Simulation summary

ordered Si0.5Sn0.5 [Ama2] by DFT-PBEsol → mean density of states in a window of roughly ±0.2 eV centred on E_F 0.104 states/eV per atom
WZ GaAs by PET-OMAD-S (machine-learned potential) → mean atomic volume 22.7 Å^3/atom [lab value: GaAs (F-43m): volume = 22.59 Å³/atom (diffraction)]
Y2Sc5N7 [R-3m] by PET-MAD-S 1.6 (machine-learned potential) (remark: without LO-TO splitting) → top zone-centre optical mode 637 cm⁻¹
ordered Hf0.5Ti0.5C [Pmmn], (010)-plane biaxial strain: +1.5% by DFT-PBE → mean density of states in a window of roughly ±0.2 eV centred on E_F 0.146 states/eV per atom, E_strain 7.955 meV atom⁻¹, average in-plane stress (tensile positive) 7.681 GPa
Hf4Ti2SiGeO16 [P-4m2] by DFT-PBE → electron effective mass 1.71 m0
YSc3Sb4 [R-3m] by DFT-PBEsol → mean density of states in a window of roughly ±0.2 eV centred on E_F 0.180 states/eV per atom
Ta2WC3 [C2/m] by DFT-r2SCAN → mean density of states in a window of roughly ±0.4 eV centred on E_F 0.352 states/eV per atom
WS2, two-dimensional structure by DFT-PBE → calculated energy band gap 1.81 eV
MnP-type NiSi [Pnma], (001)-plane biaxial strain: -3% by DFT (LDA) → mean density of states in a window of roughly ±0.2 eV centred on E_F 0.285 states/eV per atom, average in-plane stress (tensile positive) -11.17 GPa
Al2TaNbO8 [Cm], (010)-plane biaxial strain: +2% by DFT-PBE (remark: doubtful) → electron effective mass 1.76 m0
VBr3, two-dimensional structure, +1% in-plane biaxial strain by DFT-PBE → maximum local spin moment 1.833 μB
TiMg [Pm-3m] by DFT-PBEsol → elastic constant C44 78.71 GPa, Voigt-Reuss-Hill Poisson ratio ν_VRH 0.303
α′-NaV2O5, initialized as orthorhombic Pmn2_1 by DFT-r2SCAN → mass per unit volume 3.513 g/cm^3, mean NN distance 1.819 Å, lattice parameter a 3.594 Å, b lattice parameter 11.28 Å, length of lattice vector c 4.778 Å, shortest V nearest-neighbor distance 1.622 Å [lab value: a = 3.611 Å (X-ray diffraction, on the paper's own axes); NaV2O5 (α', Pmn21): density = 3.42 g/cm³ (directly measured density)]
LaLuO3 [P3m1], [0001]–[1-100] shear strain: +4.5% by DFT-PBE (remark: without LO-TO splitting) → top zone-centre optical mode 515 cm⁻¹
open-framework Si (Si24) by Tersoff (force field) → elastic-constant Debye temperature T_D 491.8 K [lab value: Si (diamond, Fd-3m): Debye temperature = 650 K (0 K)]
HfWO5 [C2], +2.4% biaxial strain in the (100) plane by DFT-PBEsol (remark: doubtful) → direction-averaged hole mass m_h (harmonic mean) 3.013 m0
HfSe2, sheet by DFT-PBEsol → ionization potential 5.47 eV
TiTa2CN2 [P-6m2] by DFT-PBEsol (remark: doubtful) → mean density of states in a window of roughly ±0.2 eV centred on E_F 0.583 states/eV per atom, maximum local spin moment 0.429 μB
Hf3IrSi4 [Pm] by r2SCAN+rVV10 → mean density of states in a window of roughly ±0.2 eV centred on E_F 0.348 states/eV per atom
PbSn4S5 [I4/mmm] by DFT-PBE → ΔE_f -0.44 eV atom⁻¹
YGaSn [P-62m] by PET-OMAD-S (machine-learned potential) (remark: without LO-TO splitting) → top zone-centre optical mode 185 cm⁻¹
LiTaO3 [C2/c], (100)-plane biaxial strain: -2% by DFT-PBE (remark: doubtful) → electron effective mass 2.27 m0
GeNi2O4 [Fd-3m] by RPBE → maximum local spin moment 1.527 μB [lab value: ordered moment = 2.2 μB (cubic, for Ni, 4.2 K)]
VPtSi [F-43m], on the lattice of VRuSi by DFT-PBEsol → elastic constant C12 215.1 GPa, elastic constant C44 74.84 GPa, maximum local spin moment 0.947 μB, Voigt-Reuss-Hill Poisson ratio ν_VRH 0.396, longitudinal wave velocity of the polycrystalline aggregate 5.518 km s⁻¹, polycrystalline shear wave velocity 2.288 km s⁻¹
SmLuCl6 [P-6] by DFT-PBEsol → total magnetic moment per atom 0.62 μ_B/atom
NaLiCu2Se2 [P4mm] by GW (G₀W₀@PBE) → calculated energy band gap 0.86 eV
ordered Sn0.5Ge0.5O2 [Cmmm], [100]–[001] shear strain: +2.25% by MACE-MPA-0 (machine-learned potential) → lowest zone-center optical phonon frequency (negative if imaginary) 123.4 cm⁻¹
Si3GeSn2 [Imm2], +0.5% biaxial strain in the (001) plane by DFT-PBE → calculated minimum vertical band gap 0.206 eV
B2 GaCo by DFT-PBE → calculated energy band gap 0.00 eV
SbAlNP [P3m1] by DFT (LDA) (remark: doubtful) → mean density of states in a window of roughly ±0.2 eV centred on E_F 0.056 states/eV per atom
HfSSe [P3m1], (0001)-plane biaxial strain: -3% by PBE+D3(BJ) → lattice parameter a 3.550 Å, length of lattice vector c 5.975 Å, mass per unit volume 7.371 g/cm^3, mean NN distance 2.561 Å, minimum first-shell coordination distance d_min of Hf 2.518 Å, longest Hf bond length in the first coordination shell 2.648 Å
HfSn4S10 [P-3m1] by GLLB-SC → electron effective mass 0.55 m0